{"formula": "V5Ge3", "sg": "P63/mcm", "case": "+1.5% biaxial strain in the (0001) plane", "expt.": "unstrained V5Ge3 (P63/mcm): volume 14.23 Å³/atom (diffraction)", "xc": "r²SCAN", "remark": "doubtful", "volume [Å^3/atom]": 14.5}
{"formula": "cubic Pb4Po3Te", "sg": "#221", "xc": "HISS", "volume [Å^3/atom]": 35.9}
{"formula": "SiC", "sg": "P3m1", "case": "+1% biaxial strain in the (11-20) plane", "expt.": "unstrained SiC (R3m): volume 10.35 Å³/atom (diffraction)", "xc": "MEAM (force field)", "volume [Å^3/atom]": 10.5}
{"formula": "monoclinic Ga2SSeTe", "sg": "#8", "xc": "LDA", "volume [Å^3/atom]": 24.7}
{"formula": "monoclinic C6H6ClNO", "sg": "#4", "xc": "HSE06+D3(BJ)", "volume [Å^3/atom]": 10.4}
{"formula": "cubic Cu3SbTe4", "sg": "#215", "xc": "PBEsol", "volume [Å^3/atom]": 27.1}
{"formula": "hexagonal Mg3Y3PtCu2", "sg": "#189", "xc": "OFR2", "volume [Å^3/atom]": 20.9}
{"formula": "Pd5CuCd4", "sg": "P4/mmm", "xc": "PBEsol", "volume [Å^3/atom]": 15.9}
{"formula": "monoclinic Cd2Sn2SiO8", "sg": "#12", "xc": "PBEsol", "volume [Å^3/atom]": 12.9}
{"formula": "triclinic C18H4Cl4Sb4S4", "sg": "#2", "xc": "HSE06+D3", "remark": "doubtful: it relaxed to a cell whose proportions differ from the given one's by over 8%", "volume [Å^3/atom]": 18.5}
{"formula": "FeSi-type PtAl", "xc": "EAM (force field)", "volume [Å^3/atom]": 15.3}
{"formula": "ScZrP2", "sg": "R-3m", "xc": "MACE-MPA-0 (machine-learned potential)", "volume [Å^3/atom]": 18.3}